DFT results

vdW-DF-cx gives Si(BO3)Cl [P-3, trigonal] an enthalpy of formation of -2.33 eV per atom.

r2SCAN+U gives Li2CoO3 [Fddd, orthorhombic] a volumetric elastic modulus of 133 GPa, a G-modulus of 94 GPa and a modulus of elasticity of 229 GPa.

r2SCAN+U predicts that Cs2MnF5 [P4/mmm, tetragonal] has a mass density of 3.97 g/cm³ and an energy above the convex hull of competing phases of -35 meV/atom.

r2SCAN+rVV10 predicts that Ti4NiBe [Cmmm, orthorhombic] has a magnetic moment of 0.00 μ_B/atom.

DFT-r2SCAN predicts that NaLi2Sb [Fm-3m, cubic] has a volume of 19.7 A^3/atom.

DFT-r2SCAN predicts that Li2CaMgF6 [P2_1, monoclinic] has a mass density of 2.89 g/cm³, an energy above the convex hull of competing phases of 44 meV/atom and an atomization energy per atom of 4.87 eV per atom.

r2SCAN+U predicts that BaTiO3 [Cmc21] has a volume of 18.9 A^3/atom. Measurements on BaTiO3 (R3m) find a volume of 12.85 Å³/atom (diffraction).

r2SCAN+rVV10 gives (H3O)2Sr(SO4)2 [R-3c, rhombohedral] a mass density of 2.89 g/cm³, an energy above the convex hull of competing phases of 5 meV/atom and an atomization energy per atom of 4.25 eV per atom.

r2SCAN+U gives Mn9O8F2 [Amm2, orthorhombic] a magnetic moment of 0.26 μ_B/atom.

a test of r2SCAN's magnetic order (no splitting calculated) predicts that LiOsO2F2 [Pnc2] has a HSE06 mean altermagnetic band splitting of 0.000 eV.

DFT-r2SCAN predicts that BaCu2P4 [I4/mmm] has a magnetic moment of 0.00 μ_B/atom.

DFT-PBE predicts that CaLa2C [R-3m, rhombohedral] has a mass density of 4.40 g/cm³, an energy above the convex hull of competing phases of 20 meV/atom, an atomization energy per atom of 4.63 eV per atom and a N(E_F) of 0.82 per eV per atom.